[rigid-ion Morse (force field)] MgSnO3 (R32): volume = 11.4 Å³/atom
[HSE06+D3(BJ)] As5 Ga3 In2 (R3m, no. 160): theoretical band gap = 0.59 eV [experimental value: Ga0.6In0.4As (alloy, F-43m): band gap = 0.9 eV (polycrystal, direct, n-type, extrapolated to 0 K, optical absorption)]
[SevenNet-l3i5 (machine-learned potential)] CuPt-ordered GaAlAs2, -2.25% [0001] uniaxial strain, lateral dimensions fixed: energy relative to the unstrained cell = 4.289 meV/atom, uniaxial stress, positive in tension = -2.604 GPa
[PBE] WS2 (tungsten(IV) sulfide), 2D form, under an in-plane biaxial strain of -2%: energy relative to the unstrained cell = 12.69 meV/atom, mean in-plane stress, positive in tension = -3.326 N/m
[HSE06@PBE] Hf2 S3 Se4 Sn2 Te1, 2D form: electron affinity = 5.78 eV
[GFN1-xTB (tight binding)] Mo1 Se8 Ta1 W2 (Pmm2, no. 25), -1% isotropic strain within the (010) plane: density of states within about 0.4 eV of the Fermi level = 0.291 states/eV per atom, energy relative to the unstrained cell = 2.254 meV/atom, mean in-plane stress, positive in tension = -1.898 GPa
[PBE] Al6 N1 P3 Sb2 (P3m1, no. 156), 3 GPa: volume = 21.0 Å³/atom
[PBE+D3(BJ)] AgSbF2Br2 (P4mm), +1% biaxial strain in the (001) plane: density of states within about 0.2 eV of the Fermi level = 0.058 states/eV per atom, energy relative to the unstrained cell = 0.405 meV/atom, mean in-plane stress, positive in tension = 0.283 GPa
[PBE] Al1 C1 La3 (Pm-3m, no. 221), +1.5% isotropic strain within the (001) plane: volume = 28.8 Å³/atom
[PBE+D4] CaIn2Si2 (P4mm), +0.5% uniaxial strain along [001]: volume = 27.3 Å³/atom
[PBEsol] trigonal ferric orthophosphate, -1% isotropic strain within the (11-20) plane (remark: not the ground state): magnetic moment = 0.83 μB/atom
[LAK] Nb4 O5 S5 (P-1, no. 2) (remark: doubtful): density of states within about 0.4 eV of the Fermi level = 0.217 states/eV per atom
[PET-OMAD-S (machine-learned potential)] Ca3 Pb1 S1 (Pm-3m, no. 221), 1 GPa: longitudinal speed of sound in a polycrystal = 4.348 km/s, transverse speed of sound in a polycrystal = 2.647 km/s, elastic Debye temperature = 284.5 K
[MACE-MPA-0 (machine-learned potential)] Co2 Cu1 Pt1 (Cm, no. 8) (remark: without LO-TO splitting): highest zone-center phonon = 226 cm-1
[rev-vdW-DF2] Cl1 N1 Pb1 Zn1 (P3m1, no. 156), -1.5% isotropic strain within the (0001) plane: electron effective mass = 0.31 m_e
[PBEsol] Bi5 S12 Sb3 (Pm, no. 6): volume = 24.0 Å³/atom
[PBEsol] Na5NiSO2 (P4/mmm): volume = 18.4 Å³/atom [experimental value: volume = 18.99 Å³/atom (diffraction)]
[Stillinger-Weber (force field)] Cd1 S1 Se1 Zn1 (Pmm2, no. 25), +1.6% [001] uniaxial strain, lateral dimensions fixed: energy relative to the unstrained cell = 1.988 meV/atom, uniaxial stress, positive in tension = 1.673 GPa
[PBE] Ge2 S1 Se1, 2D form, under an in-plane biaxial strain of +1.2%: ionization potential = 4.87 eV
[PBE] Ni1 Pt3 Si4 (Pm, no. 6), -2.4% isotropic strain within the (001) plane: lattice constant a = 5.371 Å, lattice constant b = 3.485 Å, lattice constant c = 6.098 Å, density = 11.00 g/cm³, mean distance to the nearest neighbour = 2.385 Å, shortest distance from Ni to its first shell of neighbours = 2.356 Å
[MS2] WC-type molybdenum monophosphide: volume = 14.4 Å³/atom [experimental value: volume = 14.35 Å³/atom (diffraction)]
[PBEsol] CaTiO3 (calcium titanium trioxide) (R3m, no. 160) (remark: doubtful): electron effective mass = 0.91 m_e
[HSE06] BaTiTe2H2 (Pmm2): theoretical smallest direct gap = 0.685 eV
[PET-OMat-S (machine-learned potential)] N5 Sc4 Y1 (C2/m, no. 12): formation energy = -1.90 eV/atom
[PBE] Co5 Ga3 Ge1 Si1 (Cmcm, no. 63): volume = 12.7 Å³/atom
[PBE] Ge1 O4 Sn1, 2D form, +0.8% uniaxial strain along the shortest lattice vector: theoretical smallest direct gap = 2.844 eV
[PBE] Ga1 O3 Sc1 (R32, no. 155), +2.4% biaxial strain in (0001), no Poisson relaxation: energy relative to the unstrained cell = 17.31 meV/atom, mean in-plane stress, positive in tension = 9.975 GPa
[LDA] Al1 Ge1 H1 Sr1 (P3m1, no. 156): hole mass (harmonic mean over directions) = 0.454 m_e, shear modulus (Hill average) = 44.58 GPa, Young's modulus (Hill average) = 105.9 GPa, elastic constant C11 = 154.1 GPa, elastic constant C12 = 42.23 GPa
[r²SCAN] TaN (tantalum(III) nitride) (P63/mmc, no. 194): volume = 10.7 Å³/atom [experimental value: volume = 9.89 Å³/atom (diffraction)]
[revPBE] Se1 Te3 W2 (P3m1, no. 156): theoretical smallest direct gap = 0.878 eV
[GFN1-xTB (tight binding)] Ge1 Si3 (P3m1, no. 156), 2 GPa: hole mass (harmonic mean over directions) = 0.325 m_e
[WC] Mn2 Te3 (R-3c, no. 167), -1.6% isotropic strain within the (0001) plane: theoretical band gap = 0.00 eV